compound & symmetry & method & cell volume per atom [Å³/atom] & expt. \\
\hline
orthorhombic CdLi$_2$Si & Pmma, No. 51 & r2SCAN meta-GGA & 16.0 & - \\
cubic CeNiSn & F$\bar{4}$3m, No. 216 & DFT (PBE) & 22.8 & CeNiSn (Pnma): volume 21.77 Å³/atom (diffraction) \\
tetragonal CeNaO$_2$ & I4$_1$/amd, No. 141 & r2SCAN meta-GGA & 15.7 & - \\
Tl3SbS3 & R3m & r2SCANh & 29.3 & - \\
monoclinic Li$_2$O$_2$Zn & Cm, No. 8 & HSE06 hybrid DFT & 9.8 & - \\
tetragonal Br$_4$In$_4$SnTe & I4/m, No. 87 & HSEsol & 33.2 & - \\
Cd4GeS6 & Cc & HSEsol & 23.1 & volume 23.06 Å³/atom (293 K, diffraction) \\
tetragonal GeHgTe$_4$Tl$_2$ & I$\bar{4}$2m, No. 121 & r2SCAN+rVV10 & 31.6 & volume 30.85 Å³/atom (175 K, diffraction) \\
tetragonal AgCsTe & I4/mmm, No. 139 & r2SCAN+rVV10 & 49.2 & - \\
MgBe5P4 & P21/c & r2SCAN meta-GGA & 13.8 & - \\
hexagonal BeNaSb & P6$_3$/mmc, No. 194 & r2SCAN meta-GGA & 23.1 & volume 23.10 Å³/atom (diffraction) \\
rhombohedral SSn & R$\bar{3}$m, No. 166 & r2SCAN+rVV10 & 26.2 & SSn (Pnma): volume 24.54 Å³/atom (diffraction) \\
hexagonal F$_6$VZr & P6$_3$/mmc, No. 194 & r2SCAN+U & 17.0 & F6VZr (Fm-3m): volume 16.74 Å³/atom (diffraction) \\
orthorhombic MnPRh & Pnma, No. 62 & DFT (PBE) & 13.2 & - \\
monoclinic F$_5$SrTi & C2/c, No. 15 & r2SCAN meta-GGA & 16.5 & - \\
orthorhombic GaMnO$_5$Sr$_2$ & Pmn2$_1$, No. 31 & r2SCAN meta-GGA & 13.7 & GaMnO5Sr2 (Ima2): volume 13.46 Å³/atom (diffraction) \\